Calculated properties

Q: What does PBE+SOC give for CuRh (P-6m2, hexagonal)?
A: The theoretical energy gap is 0.00 eV.

Q: What does DFT (PBE) give for Ga3InP4 (P-4m2, tetragonal)?
A: The theoretical energy gap is 1.37 eV.

Task: estimate the BLYP result for BiAl3O6 (R3).
Answer: theoretical energy gap 2.83 eV

Task: estimate the PBE+SOC result for Al2GaN3 (P3m1, trigonal).
Answer: theoretical energy gap 3.08 eV
Measurements on Al2GaN3 (alloy, P63mc) find a band gap of 4.87 eV (film, optical transmittance and reflectance).